At the MACE-MPA-0 (machine-learned potential) level, Co2ZrTi2 in I4/mmm (remark: doubtful: it relaxed to a cell whose proportions differ from the given one's by over 8%) shows a bulk modulus of 138 GPa.
At the MACE-MPA-0 (machine-learned potential) level, Al3NPAs in Cm shows a bulk modulus of 94 GPa.
According to Stillinger-Weber (force field), Cd2Zn2Se2TeS in P3m1 has a bulk modulus of 67 GPa.
According to PET-MAD-S 1.6 (machine-learned potential), PbMgSeTe in R3m has a bulk modulus of 46 GPa.
At the PET-OMat-S (machine-learned potential) level, Cu2CoAl in P3m1 shows a bulk modulus of 135 GPa.
According to PET-MAD-S 1.6 (machine-learned potential), Al2NP in P4/mmm has a bulk modulus of 162 GPa.
At the DFT (r2SCAN) level, L21 TiCo2Mn (remark: doubtful) shows a bulk modulus of 165 GPa.
At the PET-MAD-S 1.6+D3(BJ) (machine-learned potential) level, InGaSb2 in Cc shows a bulk modulus of 46 GPa.
At the PET-OMat-S (machine-learned potential) level, Ga3NPAs in P3m1 shows a bulk modulus of 80 GPa.
According to GFN1-xTB (tight binding), body-centered cubic Nb has a bulk modulus of 100 GPa. Measurements on it find a bulk modulus of 170 GPa.
According to PET-MAD-S 1.6 (machine-learned potential), AlSbP2Br2 in P2/m has a bulk modulus of 42 GPa.
According to PBE+D3(BJ), Pb2HgS2Te in P3m1 has a bulk modulus of 27 GPa.
According to EAM (force field), L12 MgAg3 in Pm-3m has a bulk modulus of 84 GPa.
According to SevenNet-l3i5 (machine-learned potential), HfSn2TiO8 in C2/m has a bulk modulus of 190 GPa.
According to PET-OMat-S (machine-learned potential), rutile NbO2 has a bulk modulus of 231 GPa. In the lab, NbO2 (tetragonal, I41/a) shows a bulk modulus of 234.19 GPa (296 K, isothermal, Hill average from single-crystal constants, ultrasonic pulse).
According to PET-OMat-S (machine-learned potential), Sb5AlP6 in Pm has a bulk modulus of 29 GPa.
According to MACE-MPA-0 (machine-learned potential), Li2LaAl in Fm-3m has a bulk modulus of 51 GPa.
At the SevenNet-0 (machine-learned potential) level, MgPdTe4 in P21/c shows a bulk modulus of 42 GPa.
According to PET-OMat-S (machine-learned potential), RbTlBr4 in P21/c has a bulk modulus of 12 GPa.
At the DFT-PBE level, Li3BIn in Pm-3m (at the lattice parameters of Sc3BIn) shows a bulk modulus of 10 GPa.
At the DFT-PBE level, face-centered cubic Ir shows a bulk modulus of 341 GPa. In the lab, Ir (Fm-3m) shows a bulk modulus of 355 GPa.
According to DFT-PBE, CuAl2O4 in Fd-3m has a bulk modulus of 184 GPa.
According to DFT-PBEsol, alpha-W has a bulk modulus of 326 GPa. Experiment gives W (Im-3m) a bulk modulus of 323.2 GPa (300 K).
According to MACE-MPA-0 (machine-learned potential), Fe9PtPd2 in P4/mmm has a bulk modulus of 148 GPa.